ordered Ga0.5Al0.5P0.5Sb0.5, (11-20) slab, slab thickness of about 8 Å, indexed in the ordered cell, Sb atoms nearest the surface replaced with Bi by DFT (r2SCAN) → calculated band gap 1.35 eV
ordered Ga0.25Al0.75P0.25Sb0.75 [Cm, monoclinic], (0 1 0) face, thickness t = 10.6 Å by hybrid DFT (HSE06) → calculated band gap 1.10 eV
silica [Pna2_1, orthorhombic] by HSE06@PBE → calculated band gap 7.54 eV [experiment: SiO2 (phase not stated): band gap 9.0 eV (indirect)]
TiO2 [Pnma], (001) surface, 4.5 Å film by DFT (PBE) → calculated band gap 2.10 eV [experiment: bulk TiO2 (phase not stated): band gap 3.0 eV (bulk)]
ordered Li2La2Si0.5Ge2.5 [Cm, monoclinic] by hybrid DFT (HSE06) → calculated band gap 0.00 eV
Ga3P2As [P3m1, trigonal], (11-20) face, thickness t = 7.8 Å by DFT (PBEsol) → calculated band gap 1.03 eV
SnGe2SeTe2 [Cm, monoclinic], (0 1 0) face, thickness t = 4.2 Å by HSE06@PBE → calculated band gap 0.91 eV
MgZnPI [P3m1, trigonal], (11-20) face, thickness t = 4.3 Å by optB88-vdW → calculated band gap 2.44 eV
CSi3 [R-3, rhombohedral] by DFT (r2SCAN) → calculated band gap 0.00 eV
Sc2InAl3N6 [P31m, trigonal], (10-10) face, thickness t = 4.9 Å by DFT (PBEsol) → calculated band gap 1.61 eV
dinickel boride [I4/mcm, tetragonal], (1 0 1) face, thickness t = 4.8 Å by DFT (PBE) → calculated band gap 0.00 eV [experiment: bulk Ni2B (I4/mcm): band gap 0 eV (metallic, no gap)]
TaTiSi2, (100) film, about 10 Å thick (on the ordered crystal's own axes), with W for the outermost Ti by PBE+rVV10L → calculated band gap 0.00 eV
Y2CO [R-3m, rhombohedral], (10-10) face, thickness t = 6.0 Å by DFT (PBE) → calculated band gap 0.00 eV
4H-SiC [P63mc] by DFT (PBE) → calculated band gap 2.22 eV [experiment: band gap 3.26 eV (4H polytype)]
W2MoSi6 [Fmmm], (100) surface, 4.6 Å film by DFT (r2SCAN) → calculated band gap 0.00 eV
ordered GaTe0.5Se0.5 [P-6m2, hexagonal] by B3PW91 → calculated band gap 1.16 eV [experiment: GaTe0.5Se0.5 (alloy, monoclinic, C2/m): band gap 1.8 eV (nanostructure, photoluminescence)]